Computed values

orthorhombic Co₄PdNi in Amm2, No. 38 by DFT (PBEsol) -> net spin moment 1.28 μB/atom
(010) orthorhombic Ti₂NbVO₈ surface in Imm2, No. 44, 9.8-Å-thick slab by DFT (LDA) -> net spin moment 0.17 μB/atom
orthorhombic barium ruthenate in Imma, No. 74 by MS-PBEl (remark: doubtful) -> net spin moment 0.38 μB/atom; vs experiment: BaRuO3 (3C cubic perovskite, Pm-3m): saturation moment per atom 0.16 μB
tetragonal plutonium oxyfluoride in P4/nmm, No. 129 by LDA+U -> net spin moment 1.67 μB/atom
monoclinic CePd₂Al₃In₅ in Cm, No. 8 by hybrid DFT (HSE06) -> net spin moment 0.09 μB/atom
(112̄0) rhombohedral LiUO₃ surface in R3c, No. 161, 8.1-Å-thick slab by DFT (PBEsol) -> net spin moment 0.20 μB/atom
Pd₆AuZn₂, slab model of the (010) surface, ~11 Å slab cut parallel to {001} of the tetragonal parent structure, with Ni occupying the outermost Pd sites by HISS -> net spin moment 0.33 μB/atom
(111) cubic Rb₂MnI₆ surface in Fm3̄m, No. 225, 19.2-Å-thick slab by DFT (PBEsol) -> net spin moment 0.33 μB/atom
hexagonal CaMg₆Pr in P6̄m2, No. 187 by DFT (PBEsol) -> net spin moment 0.35 μB/atom
HNiOCl in P63mc, (11-20) surface, 8.3 Å film by SOGGA -> net spin moment 0.50 μB/atom
(100) tetragonal strontium copper tungstate surface in I4/m, No. 87, 8.0-Å-thick slab by hybrid DFT (HSE06) -> net spin moment 0.10 μB/atom
MnPt3 in P63/mmc by GAM -> net spin moment 1.09 μB/atom; vs experiment: MnPt3 (Cu3Au type, Pm-3m): saturation moment per atom 1.03 μB (77 K)